First-principles data

YAc3Te6 (R-3c, rhombohedral) was studied in r2SCAN+rVV10, where its crystal density equals 7.15 g cm⁻³, its energy relative to competing phases equals 47 meV per atom and its atomisation energy per atom equals 4.90 eV atom⁻¹.

Be7B11 (C222, orthorhombic) was studied in PBE, where its modulus of rigidity (G) equals 205 GPa and its Young modulus equals 462 GPa.

Within r2SCAN+rVV10, RbNb3O2N4 (C2/m, monoclinic) is found to have a computed electronic band gap of 1.7 eV.

Within r2SCAN+rVV10, Li3PaSe4 (C2/m, monoclinic) is found to have a formation energy per atom of -1.5 eV atom⁻¹.

When CsPb0.5Sn0.5I3 (alloy, Pnma) is measured, the band gap is 1.34 eV (film, optical absorption). Cs2PbSnI6 (P-3m1, trigonal) was studied in HSE06, where its computed electronic band gap equals 2.7 eV.

Pb(AsF6)F (P-1, triclinic) was studied in r2SCAN+rVV10, where its computed minimum vertical gap between the valence and conduction bands equals 5.04 eV.

Within PBE, ThZnGe (P63/mmc, hexagonal) is found to have a crystal density of 9.39 g cm⁻³, an energy relative to competing phases of -59 meV per atom, an atomisation energy per atom of 4.32 eV atom⁻¹ and a density of states at the Fermi energy of 0.23 per eV per atom.

Within PBE, Cs2NaTiF6 (R-3m) is found to have a formation energy per atom of -3.0 eV atom⁻¹.

Within vdW-DF-cx, magnesium tetrahydroaluminate (C2/m, monoclinic) is found to have a computed electronic band gap of 2.5 eV.

Mn3Zn2 (I4/mmm, tetragonal) was studied in r2SCAN, where its formation energy per atom equals -0.1 eV atom⁻¹.

U4Rh2C3 (P4/mmm, tetragonal) was studied in PBE, where its maximum local magnetic moment equals 1.65 μ_B, its spontaneous magnetization equals 0.00 T, its spin polarization ratio at the Fermi energy (absolute value) equals 0.0 % and its E(lowest non-FM order) − E(FM) equals -3 meV per magnetic atom.

Li4OsO5 (I4/m, tetragonal) was studied in r2SCAN, where its energy released on O2 uptake equals 2.25 eV per molecule, its energy released on CO2 uptake equals 1.71 eV per molecule, its O2 mass uptake (step 1) equals 2.7 % and its CO2 mass uptake (step 1) equals 7.4 %.